Formula & Space group & Case & Method & Energy of formation [eV per atom] & measured \\
\hline
Fe4Zn & Fmmm & - & r²SCAN & 0.00 & - \\
CaFeSi & Pm & no spin & r²SCAN & -0.21 & - \\
Ca2Ag7 & Cmcm & - & r²SCAN & -0.22 & formation enthalpy -169.2 kJ/mol, or -0.1948 eV/atom (Yb2Ag7 type, orthorhombic, solution calorimetry) \\
Y$_{2}$Zr$_{2}$N$_{3}$ & C2/m, #12 & - & r²SCAN & -1.62 & - \\
TlBiS2 & R-3m & - & r²SCAN+rVV10 & -0.51 & - \\
BaNi$_{3}$V$_{2}$O$_{8}$(OH)$_{2}$ & R$\bar{3}$m, #166 & - & r²SCAN+U & -2.01 & - \\
Pr$_{2}$W$_{3}$O$_{12}$ & C2/c, #15 & - & r²SCAN & -2.83 & - \\
LaCu3 & R-3m & - & r²SCAN & -0.11 & - \\